DFT results

According to GGA-PBE, a (001)-oriented B20 RuGe surface (P2$_{1}$3, No. 198) (thickness t = 4.9 Å) has a work function of 4.67 eV.

At the GGA-PBE level, a (001)-oriented FeGa$_{3}$ surface (P4$_{2}$/mnm, No. 136) (thickness t = 9.7 Å) (remark: doubtful) shows a work function of 4.49 eV.

According to GGA-PBEsol, a (0001)-oriented Fe$_{3}$Sn surface (P6$_{3}$/mmc, No. 194) (thickness t = 6.4 Å) has a work function of 4.69 eV.

According to rSCAN, a (0001)-oriented CrSi$_{2}$ surface (P6$_{4}$22, No. 181) (thickness t = 12.6 Å) (remark: doubtful) has a work function of 4.23 eV. When CrSi2 (P6222) is measured, the work function is 3.9 eV (approximate mid-value of reported values).

According to GGA-PBE, a (111)-oriented fcc Ru surface (thickness t = 8.7 Å) has a work function of 4.93 eV. Experiment gives Ru (hcp, P63/mmc) a work function of 4.52 eV (photoelectric).

At the GGA-PBE level, a (100)-oriented PtPdSi surface (I$\bar{4}$m2, No. 119) (thickness t = 4.0 Å) shows a work function of 5.11 eV.

At the DFT-LDA level, a (10$\bar{1}$0)-oriented Fe$_{2}$Ni surface (P$\bar{3}$m1, No. 164) (thickness t = 10.1 Å) shows a work function of 4.61 eV.

At the rev-vdW-DF2 level, a (001)-oriented W$_{2}$MoSi$_{6}$ surface (Fmmm, No. 69) (thickness t = 6.8 Å) shows a work function of 4.59 eV.

At the DFT-LDA level, a (001)-oriented FeSi-type CrSi surface (thickness t = 9.1 Å) (remark: doubtful) shows a work function of 4.48 eV. When CrSi (P213) is measured, the work function is 3.47 eV (298 K).

At the GGA-PBE level, a (10$\bar{1}$0)-oriented TiTaAlC surface (P$\bar{3}$m1, No. 164) (thickness t = 8.0 Å) shows a work function of 4.04 eV.

According to r2SCAN+D3(BJ)-ATM, a (100)-oriented ThGaSi surface (I$\bar{4}$m2, No. 119) (thickness t = 8.3 Å) has a work function of 3.87 eV.

At the GGA-PBEsol level, a neutral selenium vacancy in a sheet of HfSe$_{2}$ (with +1% equibiaxial in-plane strain applied to a 36-atom cell) shows a work function of 4.77 eV.

At the r2SCAN+rVV10 level, the (100) surface of CoPtGe2 (Pmn21) (7.2 Å film) shows a work function of 4.78 eV.

According to GGA-PBE, a (100)-oriented Fe$_{5}$Ni surface (Cmmm, No. 65) (thickness t = 8.1 Å) has a work function of 4.73 eV.

According to r²SCAN, a 2D sheet of SnBi$_{2}$Se$_{2}$Te$_{2}$ (R3m, No. 160) (number of layers: 2) (remark: doubtful) has a work function of 4.01 eV.

According to GGA-PBEsol, the (010) surface of CoB (Pnma) (9.1 Å film) has a work function of 5.42 eV.

At the GGA-PBEsol level, a (110)-oriented B2 NiAl surface (thickness t = 4.1 Å) shows a work function of 4.85 eV. Experimentally, the (110) surface of NiAl (Pm-3m) has a work function of 4.8 eV (single crystal, (110) face).

According to GGA-PBE, a (0001)-cut slab of Co (thickness ≈ 10 Å, Cu substituted for the outermost Co) has a work function of 4.96 eV.

According to WC, a (100)-oriented TaTiSi$_{2}$ surface (Cmmm, No. 65) (thickness t = 8.9 Å) has a work function of 4.11 eV.

According to rev-vdW-DF2, a (100)-oriented NbAs surface (I4$_{1}$md, No. 109) (thickness t = 6.9 Å) has a work function of 4.81 eV.

At the PW91 level, a (11$\bar{2}$0)-oriented MoSiC$_{2}$ surface (P3m1, No. 156) (thickness t = 9.4 Å) shows a work function of 4.56 eV.

At the GGA-PBE level, a (110)-oriented CsCl-type HfOs surface (thickness t = 4.6 Å) shows a work function of 4.30 eV.

According to RPBE, the (11-20) surface of RuRh (P-6m2) (4.0 Å film) has a work function of 4.38 eV.

At the r²SCAN level, the (11-20) surface of SrAlGe (P-6m2) (8.6 Å film) shows a work function of 3.76 eV.

At the r²SCAN level, the (111) face of auricupride (Cu$_{3}$Au) (thickness t = 8.8 Å) shows a work function of 4.85 eV.

According to GGA-PBEsol, a 2D sheet of HfPtSe$_{2}$Te$_{2}$ (remark: doubtful) has a work function of 4.36 eV.

At the DFT-LDA level, a (11$\bar{2}$0)-oriented AlB2-type VB$_{2}$ surface (P6/mmm, No. 191) (thickness t = 6.0 Å) shows a work function of 5.76 eV. Measurements on VB2 (P6/mmm) find a work function of 3.88 eV (probably effective work function, thermionic emission).

According to DFT-LDA, a sheet of 2H-NbS2 (P63/mmc) (3 layers) has a work function of 6.32 eV.

At the GGA-PBE level, a (110)-cut slab of AgCuNiSn (slab thickness of about 9 Å) shows a work function of 4.35 eV.

At the DFT-LDA level, a (110)-oriented anatase-type IrO$_{2}$ surface (thickness t = 8.2 Å) shows a work function of 6.50 eV.

At the GGA-PBE level, a (100)-oriented WMoN$_{2}$ surface (Imm2, No. 44) (thickness t = 8.6 Å) shows a work function of 4.41 eV.

According to SCAN, a sheet of ZrSnS2Se2 (Pm) (3 layers) (remark: doubtful) has a work function of 6.29 eV.